NiPtFe₂N in P4/mmm, #123, at 10 GPa; DFT-PBEsol; bulk modulus K 289 GPa
PbS in Amm2, #38; EV93; median of the energy distribution of optical transitions 3.436 eV
NdRh6Ge4 in P-6m2, at 16 GPa; LAK; reflectance R at λ = 589 nm 52.44 %; index of refraction n for 193 nm light 1.843; extinction coefficient at 193 nm 1.963
orthorhombic perovskite ZrSrO₃ in Pnma, #62, -1.2% uniaxial strain along [100]; DFT-HSE06; a 5.756 Å; b lattice parameter 8.211 Å; unit-cell parameter c 5.802 Å; ρ 5.494 g/cm3; ⟨d_NN⟩ 2.177 Å; minimum first-shell distance around O 2.088 Å; vs experiment: ZrSrO3 (orthorhombic perovskite, Pnma): a = 5.821, b = 8.208, c = 5.801 Å (Pnma setting, powder XRD, on the paper's own axes); unstrained ZrSrO3 (Pnma): density = 5.48 g/cm³
MnNi2Ga3 in P4/mmm; DFT-r2SCAN (remark: not the ground state); ρ 8.371 g/cm3; ⟨d_NN⟩ 2.519 Å; a 2.818 Å; unit-cell parameter c 9.532 Å; average distance from the Ga site to the atoms in its nearest-neighbour shell 2.639 Å
MnCsI₃ in Pm3̄m, #221; DFT-r2SCAN (remark: doubtful); hole effective mass m_h* harmonically averaged over directions 0.786 m_e
ordered Ba₀.₅Sr₀.₅SeO₄ in P3̄m1, #164; SevenNet-0 (machine-learned potential); Hill shear modulus 14.19 GPa; Hill-averaged Young's modulus 38.35 GPa; C11 65.65 GPa; C12 36.03 GPa; C13 29.82 GPa; C33 64.44 GPa
HfPd8 in I4/mmm, +1% uniaxial strain along [001]; DFT-r2SCAN; density of states N(E) averaged over approximately E_F ± 0.2 eV 0.888 states/eV per atom; E_strained − E_unstrained 0.536 meV per atom; uniaxial tensile stress (negative in compression) 0.899 GPa
ordered Sc₃Mg₀.₅Zn₀.₅O in Fm3̄m, #225, +0.8% biaxial strain in the (110) plane; PET-OMat-S (machine-learned potential); volume per atom 17.7 Å3/atom
InGa2Al3N6 in P3m1; DFT-r2SCAN; C33 389.2 GPa; C44 88.14 GPa; isotropic Poisson ratio (VRH) 0.267; empirical Vickers hardness estimate 15.98 GPa; aggregate compressional wave velocity V_P 8.140 km/s; aggregate shear-wave velocity V_S 4.592 km/s
ZnRu₄Ni₂Hf in Amm2, #38, -2.25% biaxial strain in the (001) plane; HSEsol; calculated energy gap 0.00 eV
CrRh in Pmma; DFT-PBEsol; volume per atom 12.5 Å3/atom
L12 YPd3 in Pm-3m; rev-vdW-DF2 (remark: without LO-TO splitting); ω_max(Γ) 189 cm-1
ordered Ga₀.₅Al₀.₅P₀.₅As₀.₅ in Pmm2, #25; evGW0@r2SCAN; calculated direct band gap 2.349 eV
NiMoV₂ in P4/mmm, #123, at 6 GPa; DFT-PBEsol; density of states N(E) averaged over approximately E_F ± 0.2 eV 1.234 states/eV per atom; average Fermi velocity 2.510 10⁵ m/s
MnBeS₂ in I4̄2d, #122, at 3 GPa; WC; volume per atom 16.1 Å3/atom